Calculated properties

According to r²SCAN, B2 IrAl (Pm-3m) has a cell volume per atom of 13.4 Å^3/atom.
At the GGA-PBEsol level, cubic In4SbAs3 (P-43m) shows a cell volume per atom of 29.8 Å^3/atom.
When AlLiO2 (P41212) is measured, the volume is 10.52 Å³/atom (diffraction). According to GGA-PBEsol, layered α-AlLiO2 has a cell volume per atom of 8.1 Å^3/atom.
At the GGA-PBEsol level, tetragonal Zn2CuO3 (I4/mmm) shows a cell volume per atom of 9.6 Å^3/atom.
As measured, NiSi2 (Fm-3m) at ambient pressure has a volume of 13.17 Å³/atom (diffraction). According to r²SCAN, NiSi2 (Fm-3m) (at 10 GPa) has a cell volume per atom of 12.3 Å^3/atom.
At the MACE-MPA-0 (machine-learned potential) level, RuAgCu2 (I-4m2) shows a cell volume per atom of 14.1 Å^3/atom.
According to GGA-PBEsol, trigonal InGa2P3 (P3m1) has a cell volume per atom of 21.8 Å^3/atom.
Experiment gives PdF3 (R-3c) a volume of 12.78 Å³/atom (diffraction). At the PET-OMat-S (machine-learned potential) level, rhombohedral PdF3 (R-3c) shows a cell volume per atom of 13.8 Å^3/atom.
Experiment gives unstrained GaAs (F-43m) a volume of 22.59 Å³/atom (diffraction). According to GGA-PBEsol, zinc-blende GaAs (F-43m) (+1.5% biaxial strain in the (001) plane) has a cell volume per atom of 23.1 Å^3/atom.
Measurements on YB2 (P6/mmm) at ambient pressure find a volume of 11.98 Å³/atom (diffraction). According to r²SCAN, AlB2-type YB2 (at a pressure of 8 GPa) has a cell volume per atom of 11.6 Å^3/atom.
At the SevenNet-l3i5 (machine-learned potential) level, cubic Cu3Pt (Pm-3m) shows a cell volume per atom of 12.9 Å^3/atom.
When AlPtLi2 (F-43m) is measured, the volume is 13.47 Å³/atom (diffraction). According to PET-OMAD-S (machine-learned potential), cubic AlPtLi2 (F-43m) has a cell volume per atom of 13.4 Å^3/atom.
At the GGA-PBEsol level, trigonal AuRh2Sc3 (P-3m1) shows a cell volume per atom of 17.2 Å^3/atom.
Experiment gives PbNa (I41/acd) a volume of 31.04 Å³/atom (diffraction). At the PET-OMAD-S (machine-learned potential) level, tetragonal PbNa (P4/mmm) shows a cell volume per atom of 27.4 Å^3/atom.
At the LAK level, GaAl2As3 (I-4m2) shows a cell volume per atom of 23.7 Å^3/atom.
At the r²SCAN level, rhombohedral WMoC2 (R-3m) shows a cell volume per atom of 10.4 Å^3/atom.
In the lab, unstrained CoSi2 (Fm-3m) shows a volume of 12.87 Å³/atom (diffraction). At the GGA-PBEsol level, CaF2-type CoSi2 (uniaxially strained by -1% along [001]) shows a cell volume per atom of 12.5 Å^3/atom.
Experimentally, unstrained HgBaO2 (P6322) has a volume of 20.59 Å³/atom (diffraction). According to LDA, rhombohedral HgBaO2 (R-3m) (biaxial ε∥ = -1%, (0001) plane) has a cell volume per atom of 21.6 Å^3/atom.
In experiments on RbO3Cl (R3m), the volume is 17.51 Å³/atom (diffraction). According to WC, rhombohedral RbO3Cl (R3m) has a cell volume per atom of 16.8 Å^3/atom.
At the PET-OMat-S+D3(BJ) (machine-learned potential) level, Cu2InGaO4 (R-3m) shows a cell volume per atom of 12.5 Å^3/atom.
At the PBE+rVV10L level, rhombohedral AlBNAs (R3m) (uniaxially strained by -3% along [0001]) shows a cell volume per atom of 12.3 Å^3/atom.
Experiment gives unstrained Au (Fm-3m) a volume of 16.88 Å³/atom (293 K, diffraction). According to PW91, fcc Au (biaxial ε∥ = -2%, (001) plane) has a cell volume per atom of 17.9 Å^3/atom.
At the r²SCAN level, tetragonal Ti2ZrVN4 (P4/mmm) shows a cell volume per atom of 10.1 Å^3/atom.
Measurements on unstrained W (Im-3m) find a volume of 15.85 Å³/atom (298 K, diffraction). At the GGA-PBE level, alpha-W (biaxial ε∥ = -1%, (001) plane) shows a cell volume per atom of 15.9 Å^3/atom.